At the PET-OMat-S+D3(BJ) (machine-learned potential) level, ordered In0.5Al0.5S0.25Se0.75 [Cm] shows a formation enthalpy of -0.6 eV per atom.
At the DFT-LDA level, FePt [P4/nmm] shows a formation enthalpy of 0.0 eV per atom. Experiment gives FePt (P4/mmm) a formation enthalpy of -45.9 kJ/mol, or -0.238 eV per atom (give or take 0.02).
According to r2SCAN meta-GGA, Zr4Cr [R-3m] has a formation enthalpy of 0.2 eV per atom.
According to HSE06 hybrid DFT, ordered AlP0.125As0.625Sb0.25 [R3m] (remark: doubtful: it includes the strain energy of another functional's geometry) has a formation enthalpy of -0.5 eV per atom.